Task: estimate the DFT (PBEsol) result for tetragonal zinc fluoride.
Answer: volume 12 Å³/atom
When it is measured, the volume is 11.56 Å³/atom (293 K, diffraction).

Q: What does DFT (PBE) give for monoclinic ordered TiMo0.5W0.5CN (Pm, no. 6)?
A: The volume is 10 Å³/atom.

Task: estimate the DFT (PBE) result for hexagonal Ti3Se4 (P63/m, no. 176).
Answer: volume 22 Å³/atom

Task: estimate the PET-OMat-S (machine-learned potential) result for WSiC2 (R3m) (remark: without LO-TO splitting).
Answer: highest zone-center phonon 782 cm-1

Q: What does DFT (PBEsol) give for a tetragonal Mg2SnZnO4(110) slab (I4mm, no. 107) (10.9 Å film)?
A: The ionization potential is 4.6 eV.

Task: estimate the DFT (PBEsol) result for V_Zr^0 in cubic ordered Zr0.25Ti0.75N (Pm-3m, no. 221) (32-atom cell).
Answer: density of states within about 0.4 eV of the Fermi level 0.400 states/eV per atom

Q: What does DFT (PBEsol) give for the (010) surface of Cd2ZnSeTe2 (Imm2) (6.5 Å film)?
A: The theoretical smallest direct gap is 1.158 eV.

Task: estimate the HSE06+D3(BJ)-ATM result for a free-standing 2D crystal of ordered Mo0.5W0.5S2.
Answer: ionization potential 6.2 eV

Q: What does MACE-MPA-0 (machine-learned potential) give for a CsCl-type TiFe(110) slab (8.2 Å film)?
A: The surface energy is 2.4 J/m2.

Q: What does hybrid DFT (HSE06) give for a rhombohedral Al5P3N2(11-20) slab (R3m, no. 160) (3.6 Å film)?
A: The electron affinity is 3.3 eV.

Task: estimate the DFT (r2SCAN) result for monoclinic HfTi2MoN2 (C2, no. 5).
Answer: mean distance from Hf to its 3 nearest neighbours 2.183 Å

Q: What does SCAN give for Mg_Be^0 (site 3 of 3) in monoclinic MgBe3O4 (Cm, no. 8) (32-atom cell, from the pure elements) (remark: doubtful: it includes the strain energy of another functional's geometry)?
A: The formation energy is 0.3 eV.

Q: What does DFT (PBE) give for LaYAl4 (I-4m2)?
A: The density is 4.322 g/cm³, the mean distance to the nearest neighbour is 2.996 Å, the mean distance from Y to its 16 nearest neighbours is 3.362 Å and the mean distance from La to its 16 nearest neighbours is 3.362 Å.

Task: estimate the DFT (PBEsol) result for the (110) surface of TiIn (P4/mmm) (6.3 Å film).
Answer: work function 4.2 eV

Q: What does DFT (r2SCAN) give for a B2 NiMn(110) slab (Pm-3m, no. 221) (10.3 Å film) (remark: doubtful: it includes the strain energy of another functional's geometry)?
A: The surface energy is 2.0 J/m2.

Q: What does DFT (PBE) give for V_Ti^0 (site 2 of 2) in monoclinic Hf2NbTi3C6 (C2/m, no. 12) (24-atom cell)?
A: The mean outward shift of the defect site's first shell of neighbours is 0.055 Å and the largest shift of a host atom is 0.067 Å.

Task: estimate the DFT (PBE) result for an α-magnesium hydride(100) slab (6.8 Å film).
Answer: distance between the film's outermost nuclei 6.511 Å and shortest distance between two atoms 1.882 Å

Task: estimate the PW91 result for ZrO2 (P42/nmc) (remark: doubtful: it includes the strain energy of another functional's geometry).
Answer: formation energy -3.5 eV/atom
In experiments on ZrO2 (monoclinic, P21/c), the formation enthalpy is -3.8023 eV/atom (298 K).

Q: What does DFT (PBEsol) give for orthorhombic Ca2SnO4 (calcium orthostannate) (Pbam, no. 55)?
A: The lattice constant a is 5.739 Å, the lattice constant b is 9.678 Å, the lattice constant c is 3.270 Å, the density is 4.807 g/cm³, the mean distance to the nearest neighbour is 2.158 Å and the shortest distance between two atoms is 2.038 Å.
As measured, it has a = 5.75, b = 9.699, c = 3.266 Å (orthorhombic Pb2PtO4-type, powder XRD, on the paper's own axes).

Task: estimate the DFT (PBE) result for a trigonal ordered Al2P0.5Sb0.5Bi(11-20) slab (P3m1, no. 156) (4.3 Å film).
Answer: ionization potential 5.1 eV

Q: What does DFT (PBEsol) give for a cubic GdPt3(111) slab (Pm-3m, no. 221) (7.1 Å film)?
A: The work function is 4.5 eV.

Task: estimate the DFT (PBEsol) result for the (010) surface of SnSi2 (Imm2) (12.3 Å film, hydrogen-capped).
Answer: theoretical band gap 0.5 eV

Q: What does MACE-MPA-0 (machine-learned potential) give for the (11-20) surface of MgZn2O3 (P3m1) (8.2 Å film)?
A: The surface energy is 1.1 J/m2.

Q: What does PBEsol+SOC give for Hf3Ta2C5 (Immm) (remark: doubtful: it includes the strain energy of another functional's geometry)?
A: The formation energy is -0.9 eV/atom.

Task: estimate the BLYP result for a (11-20)-oriented surface of rhombohedral YAlO3 (yttrium orthoaluminate) (R-3c, no. 167) (5.3 Å film).
Answer: theoretical band gap 4.1 eV

Task: estimate the DFT (PBEsol) result for a tetragonal ordered PtGe0.5Si0.5(110) slab (P4mm, no. 99) (9.8 Å film).
Answer: mean distance to the nearest neighbour 2.461 Å, distance between the film's outermost nuclei 7.590 Å and shortest distance between two atoms 2.414 Å

Q: What does DFT (PBEsol) give for hexagonal ordered Ta0.5Nb0.5Co3 (P-6m2, no. 187)?
A: The lattice constant a is 5.098 Å and the lattice constant c is 4.093 Å.

Task: estimate the DFT (r2SCAN) result for O_P in a sheet of BP (boron phosphide) (1 in 16).
Answer: ionization potential 4.2 eV

Q: What does SevenNet-l3i5 (machine-learned potential) give for an orthorhombic FeCoB2(010) slab (Amm2, no. 38) (4.3 Å film)?
A: The surface energy is 3.0 J/m2.

Q: What does DFT (PBEsol) give for a tetragonal TiNbN2(001) slab (I41/amd, no. 141) (10.7 Å film)?
A: The density of states within about 0.2 eV of the Fermi level is 0.491 states/eV per atom.

Q: What does DFT (r2SCAN) give for a monoclinic Ta5Nb(100) slab (P2/m, no. 10) (8.5 Å film)?
A: The density of states within about 0.2 eV of the Fermi level is 1.236 states/eV per atom.

Q: What does DFT (PBE) give for a trigonal BaTaSbO6(11-20) slab (P312, no. 149) (5.4 Å film)?
A: The electron affinity is 3.7 eV.